First-principles data

Calculations on CuCl2 (cupric chloride) (P21/c, no. 14) with r2SCAN+rVV10 yield a cell volume per atom of 20.5 Å³/atom. When CuCl2 (C2/m) is measured, the volume is 21.92 Å³/atom (diffraction).
With TPSS, we obtain for CdTe (Pm-3m) a R at 589 nm of 57.71 %, a 589 nm refractive index of 1.959, an optical extinction coefficient at a wavelength of 589 nm of 3.126, a 193 nm refractive index of 0.857 and an optical extinction coefficient at a wavelength of 193 nm of 2.193. Experiment gives CdTe (F-43m) a refractive index of 2.6 (at 10000 nm).
With PBEsol, we obtain for Sc2HfZr3Zn6 (I4mm, no. 107) (+1% (001) biaxial strain) a density of states N(E) averaged over approximately E_F ± 0.4 eV of 0.728 states/eV per atom, an energy relative to the unstrained structure of 0.759 meV per atom and an average in-plane stress (tensile positive) of 0.678 GPa.
With HSE06+D3(BJ), we obtain for C22H18O2 (P-1, no. 2) (external pressure of 4 GPa) a theoretical lowest direct bandgap of 2.940 eV.
With MS0, we obtain for Li6PO5I (F-43m, no. 216) ((001) plane strained biaxially by +3%, remaining dimensions unchanged) (remark: doubtful) an orientationally averaged effective hole mass (harmonic average) of 3.555 m_0.
With PBEsol, we obtain for BaMgCu2P2 (P-3m1, no. 164) (+3% (10-10) biaxial strain) a density of states N(E) averaged over approximately E_F ± 0.2 eV of 0.136 states/eV per atom, an energy relative to the unstrained structure of 12.96 meV per atom and an average in-plane stress (tensile positive) of 3.688 GPa.
With HSE06, we obtain for CoAu2In2 (P3m1, no. 156) (remark: doubtful) a lowest ω_opt(Γ) (< 0 if imaginary) of 58.82 cm-1.
Calculations on Ga3PAs2 (C2/m) (C2/m order with 50% unlike pairs) with LDA yield a density of states N(E) averaged over approximately E_F ± 0.4 eV of 0.458 states/eV per atom.
With PBEsol, we obtain for Ti3VC2P2 (P-6m2, no. 187) (P-6m2 ordering, 20% unlike pairs) a cell volume per atom of 11.8 Å³/atom.
With HSE06, we obtain for MnPt14Sn (P4/mmm, no. 123) a net spin moment of 0.49 μB per atom.
Calculations on La2NiAlO6 (R-3, no. 148) (FM) with HSE06 yield a density of states N(E) averaged over approximately E_F ± 0.4 eV of 0.174 states/eV per atom, a spin polarization near the Fermi level of 100 % and a largest single-site spin moment (m_max) of 1.199 μB.
With MACE-MPA-0 (machine-learned potential), we obtain for CsCrS2O8 (P-3, no. 147) a compression modulus of 33 GPa.
Calculations on VS3 (P-1) (+3% shear strain between [100] and [010]) with HSE06+D3(BJ) (remark: doubtful) yield a theoretical energy band gap of 1.38 eV.
With r2SCAN+rVV10, we obtain for C28H24N2O4Se4 (P-1) a ΔH_f of -0.13 eV atom⁻¹.
Calculations on CrGaF6 (R-3, no. 148) (with the lattice vectors of CrAlF6) with PBEsol yield a net spin moment of 0.38 μB per atom.
Calculations on Cd2STe (R3m, no. 160) (R3m ordering, 38% unlike pairs) with BEEF-vdW yield a relative energy vs. the R3m ordering with 25% heteroatomic pairs of 0.734 meV per atom.